According to PET-OMAD-S+D3(BJ) (machine-learned potential), ordered In0.25Ga0.75S in #160 (under 2 GPa) has a volume of 20.4 Å³/atom.

At the r2SCAN+D3(BJ) level, C3H6S in #14 shows an average distance from the S site to the atoms in its nearest-neighbour shell of 1.623 Å.

According to DFT (r2SCAN), PdTe in #225 (+1% isotropic strain within the (001) plane) has a volume of 21.9 Å³/atom. Experiment gives unstrained PdTe (P63/mmc) a volume of 21.17 Å³/atom (diffraction).

At the HISS level, SrPbPI in #25 shows a computed band gap Eg of 0.77 eV.

At the rVV10 level, Ag2CoI4 in #111 (up-up-down spin configuration) shows a maximum atom-resolved spin moment of 2.277 μB and a relative energy vs. the run started with all spins parallel of -7.507 meV per Co atom.

At the DFT (PBEsol) level, Ba2In2O5 in #46 (uniaxial strain ∥ [010]: -1%) shows an E_strain of 0.582 meV per atom and a uniaxial tensile stress (negative in compression) of -0.959 GPa.

According to DFT (r2SCAN), La2Au3Al4Ge in #115 has a volume of 20.7 Å³/atom.

At the MS-B86bl level, tetragonal rutile VO2 (sheared by +3.38% between the [110] and [001] axes) shows a density of states within about 0.2 eV of the Fermi energy of 0.437 states/eV per atom, a spin polarisation in the vicinity of the Fermi level of 100 % and a maximum atom-resolved spin moment of 1.125 μB.

According to DFT (PBEsol), ZrMoSi2C4 in P3m1 (P3m1 order with 30% unlike pairs) has a volume of 12.2 Å³/atom.

At the DFT (LDA) level, ScAlBr6 in #225 (remark: doubtful) shows an orientationally averaged effective hole mass (harmonic average) of 1.019 m0.

At the TM level, SrAuAs in #187 (-1.2% isotropic strain within the (0001) plane) shows a volume of 24.0 Å³/atom.

At the optPBE-vdW level, PbMg2Zn2SeTe4 in #8 (constrained to the HgMg2Zn2SeTe4 lattice) shows a computed band gap Eg of 0.76 eV.